First-principles data

Formula & Space group & System & Method & Remark & Result & lab value \\
\hline
InAl$_{3}$As$_{3}$Sb & #38 & - & OFR2 & - & theoretical widest gap near the Fermi level 0.721 eV; theoretical gap between filled and empty levels 0.721 eV & - \\
MgSc$_{2}$GeO$_{6}$ & #146 & - & GAM & - & theoretical widest gap near the Fermi level 4.527 eV; theoretical gap between filled and empty levels 4.527 eV & - \\
Mg2SiO4 & Cmc21 & Co substituting for Si, 1 in 10 & DFT-HSE06 & - & theoretical widest gap near the Fermi level 2.666 eV; theoretical gap between filled and empty levels 2.666 eV; net spin moment of the cell 1 μB; largest spin moment on one atom 0.929 μB & undoped Mg2SiO4 (forsterite, Pnma): optical gap = 7.5 eV (single crystal, onset of absorption, possibly excitonic, band gap may be higher, optical transmission) \\
FrMnBr$_{3}$ & #194 & V$_{\mathrm{Br}}^{×}$ defect, 30-atom simulation cell & DFT-HSE06 & not the ground state & theoretical widest gap near the Fermi level 3.297 eV; theoretical gap between filled and empty levels 0.046 eV; net spin moment of the cell 29 μB; largest spin moment on one atom 4.536 μB & - \\
AgAuAl2O4 & P-6m2 & - & DFT-PBEsol & - & theoretical widest gap near the Fermi level 0.532 eV; theoretical gap between filled and empty levels 0.532 eV & - \\
lutetium pyrosilicate & #14 & He$_{\mathrm{i}}^{×}$ defect, 44-atom simulation cell & DFT-HSE06 & - & theoretical widest gap near the Fermi level 6.792 eV; theoretical gap between filled and empty levels 6.792 eV & undoped Lu2Si2O7 (C2/m): optical gap = 7.15 eV (10 K, exciton peak in synchrotron VUV luminescence excitation) \\
Cu$_{2}$InAlTe$_{4}$ & #82 & - & DFT-HSE06 & - & theoretical widest gap near the Fermi level 1.598 eV; theoretical gap between filled and empty levels 1.598 eV & - \\
GeSe2 & I-42d & Nb substituting for Ge, 1 in 10 & r2SCAN+rVV10 & doubtful & theoretical widest gap near the Fermi level 0.650 eV & undoped GeSe2 (amorphous): optical gap = 2.25 eV \\
Ba$_{3}$CaTe$_{4}$ & #65 & O$_{\mathrm{i}}^{×}$ defect, 32-atom simulation cell & DFT-r2SCAN & - & theoretical widest gap near the Fermi level 1.774 eV; theoretical gap between filled and empty levels 1.774 eV & - \\
Cd$_{5}$ZnS$_{5}$Te & #8 & V$_{\mathrm{S}}^{×}$ defect (site 5 of 5), 36-atom simulation cell & evGW0@PBEsol & - & theoretical widest gap near the Fermi level 1.571 eV; theoretical gap between filled and empty levels 1.571 eV & - \\
Hf2N2Se & Immm & Bi substituting for Se, 1 in 5 & DFT-HSE06 & - & theoretical widest gap near the Fermi level 0.975 eV; theoretical gap between filled and empty levels 0.975 eV; net spin moment of the cell 1 μB; largest spin moment on one atom 0.360 μB & - \\
In$_{7}$P$_{5}$As$_{2}$ & #1 & - & r2SCAN-L & - & theoretical widest gap near the Fermi level 0.565 eV; theoretical gap between filled and empty levels 0.565 eV & - \\
ScIn$_{4}$AlN$_{6}$ & #156 & - & MN12-SX & - & theoretical widest gap near the Fermi level 1.227 eV; theoretical gap between filled and empty levels 1.227 eV & - \\
ilmenite cadmium metastannate & - & - & M06-SX & - & theoretical widest gap near the Fermi level 3.196 eV; theoretical gap between filled and empty levels 3.196 eV & band gap = 3.07 eV (ilmenite) \\
LiCaCl$_{3}$ & #161 & - & DFT-HSE06 & - & theoretical widest gap near the Fermi level 7.149 eV; theoretical gap between filled and empty levels 7.149 eV & - \\
OsRuP4 & P2/m & - & rMS-RPBEl & - & theoretical widest gap near the Fermi level 0.733 eV; theoretical gap between filled and empty levels 0.733 eV & - \\
Rb$_{2}$K$_{2}$HgP$_{2}$ & #166 & In$_{\mathrm{Hg}}$ defect, 1-in-4 replacement & DFT-r2SCAN & doubtful: the moment doesn't fit the electron count, so bands are partly filled on this k-mesh & theoretical widest gap near the Fermi level 0.847 eV; theoretical gap between filled and empty levels 0.000 eV & - \\
RbK₂Cu₃As₂ (rubidium potassium copper arsenide) & R3̄m & - & DFT-HSE06 & - & theoretical widest gap near the Fermi level 2.042 eV; theoretical gap between filled and empty levels 2.042 eV & - \\
Si$_{4}$C & #5 & V$_{\mathrm{C}}^{×}$ defect, 40-atom simulation cell & DD-r2SCANH & - & theoretical widest gap near the Fermi level 0.374 eV; theoretical gap between filled and empty levels 0.374 eV & Si0.8C0.2 (alloy, amorphous): band gap = 2.0 eV (film, plasma-deposited from SiH4 and C2H4) \\
Sr4Zr4O11 & P1 & - & DD-RSH-CAM & - & theoretical widest gap near the Fermi level 3.513 eV; theoretical gap between filled and empty levels 1.696 eV & - \\
ZrW2O8 & - & S substituting for O (1-fold site) in a sheet, 1 in 24 & DFT-HSE06 & - & theoretical widest gap near the Fermi level 3.755 eV; theoretical gap between filled and empty levels 3.755 eV & - \\
AgNCO & P21/m & As substituting for O, 1 in 8 & rVV10 & doubtful: it relaxed to a cell whose proportions differ from the given one's by over 8% & theoretical widest gap near the Fermi level 0.688 eV; theoretical gap between filled and empty levels 0.057 eV & - \\
Ga$_{2}$Al$_{4}$N$_{3}$P$_{3}$ & #8 & V$_{\mathrm{Ga}}^{×}$ defect (3-fold site), 24-atom simulation cell & DFT-HSE06 & doubtful & theoretical widest gap near the Fermi level 0.873 eV; net spin moment of the cell 1 μB & - \\
TiSnS$_{3}$Se & - & V$_{\mathrm{S}}^{×}$ defect (site 2 of 3) in a sheet, 36-atom simulation cell & HISS & - & theoretical widest gap near the Fermi level 0.491 eV; theoretical gap between filled and empty levels 0.000 eV & - \\